Computed values

Q: What does SevenNet-0 (machine-learned potential) give for Sr2TiRuO6 (space group I4/m) (remark: without LO-TO splitting)?
A: The maximum zone-center phonon frequency (no LO-TO splitting) is 727 1/cm.

Task: estimate the vdW-DF-cx result for La3Ti2N3O4 (space group I-4m2, tetragonal).
Answer: calculated band-gap energy 1.03 eV

Task: estimate the rigid-ion Morse (force field) result for ZrTi3O8 (space group Cmmm, orthorhombic) ([100]–[010] shear strain: +3%).
Answer: strain energy per atom 2.466 meV atom⁻¹ and shearing stress (τ) 2.389 GPa

Q: What does PBEsol give for TaNbC2 (space group R-3m, rhombohedral) ((0001) biaxial strain, ε = +1.2%)?
A: The cell volume per atom is 11.2 Å3/atom.

Task: estimate the PBEsol result for In4GaAlAs6 (space group P3m1, trigonal).
Answer: cell volume per atom 26.3 Å3/atom

Task: estimate the r2SCAN result for IrWO5 (space group Amm2) (+1% uniaxial strain along [010]).
Answer: electronic density of states near the Fermi level (within about 0.2 eV) 0.229 states/eV per atom, strain energy per atom 1.553 meV atom⁻¹ and uniaxial stress (tension positive) 3.923 GPa

Task: estimate the PBE result for NaCl-type YbS (remark: doubtful).
Answer: cell volume per atom 22.6 Å3/atom
Experimentally, YbS (Fm-3m) has a volume of 22.87 Å³/atom (diffraction).

Q: What does PET-OMat-S (machine-learned potential) give for V2TaNbC4 (space group C2/m)?
A: The formation enthalpy is -0.49 eV atom⁻¹.